Computed values

Formula  Symmetry  System  experiment  Theory  Remark  Result
K2CdZrO4  I-4  -  -  MACE-MPA-0 (machine-learned potential)  doubtful: it relaxed to a cell whose proportions differ from the given one's by over 8%  Voigt–Reuss–Hill shear modulus 8.57 GPa; E_Hill 23.03 GPa; elastic stiffness constant C11 71.87 GPa; elastic stiffness constant C12 26.86 GPa; elastic stiffness constant C13 31.85 GPa; elastic stiffness constant C33 22.25 GPa
IrLiAs₂O₆  R3  -  -  MACE-MPA-0 (machine-learned potential)  doubtful: it relaxed to a cell whose proportions differ from the given one's by over 8%  elastic stiffness constant C44 2.63 GPa; highest zone-center phonon frequency of the computed cell 626.1 cm⁻¹; Poisson's ratio (Voigt–Reuss–Hill average) 0.306; polycrystalline longitudinal sound velocity 2.857 km s⁻¹; polycrystalline transverse sound velocity 1.510 km s⁻¹; elastic-constant Debye temperature TD 211.0 K
Ga2TaSbO8  Cmmm  -  -  DFT-r2SCAN  -  computed Eg^dir 2.437 eV
Ti3TaN  Pm-3m  -  -  DFT-r2SCAN  -  ΔEf -0.82 eV per atom
Al₂Sr₂O₅  C2/m  -  -  DFT-HSE06  -  lowest zone-centre optic mode frequency (negative when imaginary) 104.7 cm⁻¹
CsSnAlF6  P1  -  -  DFT-PBEsol  -  ΔEf -2.99 eV per atom
BaSr2Ga  P4/mmm  -  -  DFT-r2SCAN  -  ρλ figure of merit for basal-plane transport 19.95 10⁻¹⁶ Ω m²; ρ × λ parallel to the c axis 18.68 10⁻¹⁶ Ω m²
stannite silver zinc tin sulfide  -  +0.5% equibiaxial strain in (001)  -  WC  without LO-TO splitting  ω_max(Γ) 329 cm⁻¹
InCoPtSc  F-43m  -  -  DFT-PBEsol  -  elastic-constant Debye temperature TD 313.4 K
Co₂MnGe  Fm-3m  under uniaxial strain of -0.8% in the [111] direction  unstrained Co2MnGe (Fm-3m): a = 5.76 Å (polycrystal, 295 K, X-ray diffraction)  DFT-r2SCAN  -  cell length a 5.677 angstrom; density 8.911 g/cc; average nearest-neighbor distance 2.441 angstrom; shortest Mn–X distance (X in the first shell) 2.444 angstrom; distance from Mn to its farthest first-shell neighbor 2.463 angstrom; avg. transverse strain εT 0.179 %
SnAg₄Au  Pm  -  -  DFT-HSE06  -  computed E_gap 0.00 eV
RhNaRb₂I₆  P-3m1  -  -  DFT-PBEsol  -  V/N 40.6 Å^3/atom
PbBaF₄  P4/mmm  -  -  SevenNet-l3i5 (machine-learned potential)  -  ΔEf -3.17 eV per atom
RuW  Pmma  -  -  HSEsol+SOC  -  DOS within ~0.2 eV of EF 0.747 states/eV per atom; average Fermi velocity 4.396 10⁵ m/s
Ta₂MgC  P6₃/mmc  -  -  DFT-r2SCAN  -  density 10.57 g/cc; average nearest-neighbor distance 2.400 angstrom; cell length a 3.112 angstrom; cell parameter along the c axis 14.91 angstrom; average Ta-site bond length (3 nearest neighbors) 2.171 angstrom
ReNiB2  Amm2  -  -  PBEsol+DMFT  -  largest local d moment surviving at long times in the paramagnet 0.042 μ_B; maximum instantaneous local moment of a d shell 1.058 μ_B; quasiparticle mass enhancement 1.089